{"formula": "Pb3SnTe4", "sg": "No. 123", "case": "-1.2% biaxial strain in the (001) plane", "xc": "GFN1-xTB (tight binding)", "strain energy [meV per atom]": 8.726, "average of the two in-plane principal stresses (tension taken as positive) [GPa]": -3.941}
{"formula": "Ti2NbPt", "sg": "No. 225", "xc": "DFT (PBEsol)", "D(E) averaged from about 0.2 eV below to about 0.2 eV above E_F [states/eV per atom]": 0.975, "mean Fermi velocity ⟨v_F⟩ [10⁵ m/s]": 2.821, "G_VRH [GPa]": 75.07, "E_Hill [GPa]": 198.7, "elastic constant C11 [GPa]": 310.5, "elastic constant C12 [GPa]": 126.3}
{"formula": "Li2CuTeS3I", "sg": "No. 8", "case": "+2% biaxial strain in the (010) plane, other dimensions held", "xc": "DFT (PBE)", "remark": "doubtful", "longest Li bond length in the first coordination shell [Å]": 2.673}
{"formula": "Ba2SbVO6", "sg": "P4/mmm", "case": "spins ferromagnetic", "xc": "LAK", "magnetization M [μ_B/atom]": 0.16}
{"formula": "MgPb4SSe4", "sg": "No. 107", "case": "+0.8% biaxial strain in the (110) plane", "xc": "MACE-MPA-0 (machine-learned potential)", "mean atomic volume [Å³ per atom]": 28.6}
{"formula": "Co2PdNi3", "sg": "No. 156", "case": "-4.5% biaxial strain in the (0001) plane", "xc": "PET-OMat-S (machine-learned potential)", "strain energy [meV per atom]": 70.89, "average of the two in-plane principal stresses (tension taken as positive) [GPa]": -23.96}
{"formula": "Ge2Ga2S5", "sg": "No. 164", "xc": "rev-vdW-DF2", "mean atomic volume [Å³ per atom]": 19.3}
{"formula": "BiSbS3", "case": "2D sheet, +2.4% biaxial strain in its plane", "xc": "DFT-LDA", "lowest ω_opt(Γ) (< 0 if imaginary) [cm⁻¹]": 50.14}
{"formula": "ZrNbSiGe", "sg": "No. 25", "case": "at 3 GPa", "xc": "MACE-MPA-0 (machine-learned potential)", "mean atomic volume [Å³ per atom]": 17.1}
{"formula": "PdNiSi2", "sg": "No. 31", "xc": "DFT (PBEsol)", "mean atomic volume [Å³ per atom]": 13.3}
{"formula": "SnSi4Ge5", "sg": "I-4", "case": "+1.6% uniaxial strain along [001], other dimensions held", "xc": "HSE06@PBE", "calculated electronic band gap [eV]": 0.99}
{"formula": "SnPtSe2S2", "case": "2D sheet, +4.5% biaxial strain in its plane", "xc": "DFT (PBEsol)", "lowest ω_opt(Γ) (< 0 if imaginary) [cm⁻¹]": 84.71}
{"formula": "TiO2 (titanium(IV) oxide)", "sg": "No. 180", "case": "-4.5% biaxial strain in the (11-20) plane, other dimensions held", "xc": "DFT (PBEsol)", "calculated electronic band gap [eV]": 3.71, "experiment": "unstrained TiO2 (phase not stated): band gap 3.1 eV (approximate)"}
{"formula": "Pb5Se3Te2", "sg": "No. 12", "case": "-0.5% biaxial strain in the (001) plane", "xc": "DFT (PBEsol)", "cell parameter a [Å]": 14.56, "unit-cell edge length b [Å]": 4.391, "lattice parameter c [Å]": 10.83, "volumetric mass density [g cm⁻³]": 8.421, "mean nearest-neighbour distance [Å]": 3.076, "shortest Se–neighbor distance in the first coordination shell [Å]": 3.036}
{"formula": "CuAs2O4", "sg": "P42/mbc", "xc": "CHGNet 0.3.0 (machine-learned potential)", "mean atomic volume [Å³ per atom]": 16.2, "experiment": "volume 14.65 Å³/atom (diffraction)"}
{"formula": "WC-type vanadium(III) nitride", "xc": "DFT-LDA", "remark": "doubtful", "D(E) averaged from about 0.2 eV below to about 0.2 eV above E_F [states/eV per atom]": 0.159}